* hexagonal molybdenum disilicide: PBEsol volume 13.2 Å^3/atom; vs observed: MoSi2 (I4/mmm): volume = 13.42 Å³/atom (diffraction)
* wurtzite beryllia (P63mc), uniaxial strain ε = +3% along [0001]: PBEsol elastic strain energy 8.126 meV atom⁻¹, applied uniaxial stress (σ > 0 for tension) 12.88 GPa
* orthorhombic Mn2Pt (Immm): LDA (remark: not the ground state) density of states within about 0.2 eV of the Fermi energy 1.480 states/eV per atom, ⟨vF⟩ 2.646 10⁵ m/s, maximum spin magnetic moment on a single atom 0.000 μ_B
* tetragonal Ag2Se (silver(I) selenide) (I4/mmm), (001)-plane biaxial strain: -1%: PET-OMat-S (machine-learned potential) lowest ω_opt(Γ) (< 0 if imaginary) 48.66 cm^-1
* tetragonal barium tungstate: PBE (remark: doubtful: it includes the strain energy of another functional's geometry) ΔHf -2.65 eV per atom; vs observed: formation enthalpy = -407.7 kcal/mol (298 K)
* B2 MgY: PET-OMAD-S (machine-learned potential) compression modulus 41 GPa; vs observed: bulk modulus = 42 GPa (Voigt average from measured stiffnesses)
* spinel ZnIn2O4 (Fd-3m): LDA theoretical minimum direct band gap 1.386 eV
* orthorhombic NbScH2 (Pmmm), (100)-plane biaxial strain: +1.2%: PBE (remark: without LO-TO splitting) highest-frequency Γ mode without LO–TO splitting 1382 cm^-1
* Sb2SeTe2, freestanding sheet, +3% in-plane biaxial strain: PBEsol avg. NN distance rNN 2.963 Å, geometric thickness (center to center of the outermost atoms) 7.005 Å, shortest bond length from Se to its first coordination sphere 2.833 Å, longest center-to-vertex distance in the Se coordination polyhedron 2.833 Å
* tetragonal AlGaTi6C2 (P4/mmm): MACE-MPA-0 (machine-learned potential) compression modulus 159 GPa
* hexagonal Ga2InN3 (P63mc), uniaxial strain ε = +3% along [11-20]: r2SCAN volume 13.0 Å^3/atom
* CuMnO2 (P-1), +1.5% biaxial strain in the (001) plane: MACE-MPA-0 (machine-learned potential) elastic strain energy 2.901 meV atom⁻¹, average of the two in-plane principal stresses (tension taken as positive) 2.470 GPa
* rock-salt zirconium mononitride (Fm-3m): PET-OMAD-S (machine-learned potential) (remark: without LO-TO splitting) highest-frequency Γ mode without LO–TO splitting 502 cm^-1
* RhAl2 (P4/mmm): LDA theoretical bandgap energy 0.00 eV
* tetragonal AgW4 (I4/m): PET-OMAD-S (machine-learned potential) VRH shear modulus G 80.62 GPa, aggregate Young's modulus Y (VRH) 218.8 GPa, second-order elastic constant C11 342.1 GPa, second-order elastic constant C12 177.7 GPa, second-order elastic constant C13 224.3 GPa, second-order elastic constant C33 374.5 GPa
* cubic In3AlN4 (P-43m): LAK volume 14.6 Å^3/atom